Simulation summary

When Pb$_{2}$HgMgAs$_{4}$ (I$\bar{4}$) (+0.5% biaxial strain parallel to (001)) is calculated with optB86b-vdW, the theoretical band gap is 0.0 eV.

We ran DFT-PBEsol on CuRbF$_{6}$ (R$\bar{3}$) and found that its volume is 15 Å³ per atom.

We ran DFT-PBEsol on HgLaSbS (R$\bar{3}$m) (-3.6% biaxial strain parallel to (0001)) and found that its volume is 27 Å³ per atom.

When Sn$_{3}$TiSSe$_{7}$ (P3m1) (+1.5% biaxial strain parallel to (0001), zero out-of-plane strain) is calculated with mBEEF, the theoretical smallest direct gap is 0.634 eV.

As measured, unstrained SiO2 (C2/c) has a volume of 12.67 Å³/atom (298 K, diffraction). When moganite (silicon dioxide) (-3% uniaxial deformation along [100]) is calculated with BKS (force field), the volume is 12 Å³ per atom.

We ran DFT (LDA) on iron trigallide (FeGa$_{3}$) (P4$_{2}$/mnm) (-1.5% uniaxial deformation along [100]) and found that its theoretical smallest direct gap is 0.621 eV.

We ran DFT-HSE06 on NiMo$_{2}$W (R$\bar{3}$m) (remark: doubtful: it includes the strain energy of another functional's geometry) and found that its formation energy is 0.5 eV per atom.

We ran DFT-HSE06 on Zr$_{4}$N$_{3}$O (Cmmm) and found that its theoretical band gap is 0.0 eV.